Calculations on Si2Te3 (R-3m) with r²SCAN+rVV10 yield a volume per atom of 26.1 A^3/atom. With DFT-LDA, we obtain for Cu2CdGeSe3Te (Cm) (+1% uniaxial strain along [010]) a volume per atom of 23.5 A^3/atom. Calculations on BiRhI6 (C2) (uniaxial strain ε = -2.25% along [100]) with r²SCAN+D3(BJ) yield a volume per atom of 38.4 A^3/atom. When SrO2 (I4/mmm) is measured, the volume is 13.76 Å³/atom (diffraction). Calculations on SrO2 (C2/c) with PET-OMAD-S (machine-learned potential) yield a volume per atom of 14.7 A^3/atom. With r2SCAN meta-GGA, we obtain for GaB2NAs2 (P3m1) a volume per atom of 13.1 A^3/atom. Calculations on AlB2N3 (Imm2) with DFT (PBEsol) yield a volume per atom of 7.2 A^3/atom. With DFT (PBEsol), we obtain for SnZrCl6 (R-3) (+1.6% uniaxial strain along [0001]) a volume per atom of 27.4 A^3/atom. Calculations on W4Si3C (Fmm2) with DFT (PBEsol) yield a volume per atom of 13.6 A^3/atom.